Simulation summary

## CdCl2-type nickel chloride, at 1.5 GPa
DFT (LDA) results
calculated electronic band gap: 0.56 eV
observed: NiCl2 (R-3m) at ambient pressure: band gap 4.7 eV (single crystal, 100 K, photoconductivity)

## Cd2P2O7 [C2/m]
DFT-PBEsol results
calculated electronic band gap: 2.82 eV

## La2Mg3Cd5 [Amm2]
DFT-r2SCAN results
calculated electronic band gap: 0.00 eV

## Al6Ga2P7N [Cm]
DFT-PBE results
calculated electronic band gap: 0.60 eV

## silver nitrate [R3m]
HSE06@PBE results
calculated electronic band gap: 3.65 eV

## bismuth phosphate [Cmcm]
HSE06@PBE results
calculated electronic band gap: 5.16 eV
observed: BiPO4 (P21/c): band gap 3.87 eV (powder, diffuse reflectance)

## TlInBi2F8 [Cm], +1% uniaxial strain along [100]
TPSS results
calculated electronic band gap: 3.52 eV

## SnGeS4 [P-3m1], +2.25% shear strain between [11-20] and [0001]
HSE06@PBE results
calculated electronic band gap: 1.32 eV

## hexagonal nickel selenide
LAK results
calculated electronic band gap: 0.00 eV

## NaH2N [I-4]
DFT-HSE06 results
calculated electronic band gap: 3.44 eV

## HfSi4C3Ge2 [R3m]
DFT (LDA) results
calculated electronic band gap: 0.00 eV

## NaLiCo2O4 [Pmm2]
DFT-PBEsol results
calculated electronic band gap: 0.00 eV

## SrTiO3 [Amm2], on the lattice of BaTiO3
PBE0 results
calculated electronic band gap: 4.45 eV
observed: unstrained SrTiO3 (Pm-3m): band gap 3.2 eV (powder, photoelectrochemical photocurrent spectrum)

## Mg5In [P-62m], +1.5% uniaxial strain along [0001], other dimensions held
DFT (LDA) results
calculated electronic band gap: 0.00 eV

## VPBr, nanosheet, -1% biaxial strain in its plane
DFT-r2SCAN results
calculated electronic band gap: 0.00 eV

## lithium orthogermanate [P-1], +2% biaxial strain in the (001) plane, other dimensions held
DFT-PBEsol results
calculated electronic band gap: 3.88 eV

## layered lithium cobalt oxide [R-3m], +4.5% uniaxial strain along [0001], other dimensions held
GLLB-SC results
calculated electronic band gap: 2.55 eV

## Al2AsSb [R3m], +1.5% biaxial strain in the (0001) plane
HSE06@PBE results
calculated electronic band gap: 0.85 eV

## Cd2ZnSe3 [P3m1], -1.5% biaxial strain in the (11-20) plane
HSE06@PBE results
calculated electronic band gap: 1.53 eV
observed: unstrained Cd2ZnSe3 (alloy, P63mc): band gap 1.99 eV (295 K, photoluminescence)

## Tl2ZnZrS4 [C2/m], +2% biaxial strain in the (001) plane
HSE06@PBE results
calculated electronic band gap: 1.64 eV

## sphalerite (zinc sulfide)
DFT-r2SCAN results
calculated electronic band gap: 2.57 eV
observed: band gap 3.66 eV (zincblende, 300 K)

## zinc silicon nitride [P3m1]
HSE03 results
calculated electronic band gap: 1.63 eV

## SnGeSe2 [P4/nmm]
rev-vdW-DF2 results
calculated electronic band gap: 0.00 eV

## MgSr2TeO6 [Fm-3m], on the lattice of MgBa2TeO6
DFT-r2SCAN results
calculated electronic band gap: 2.80 eV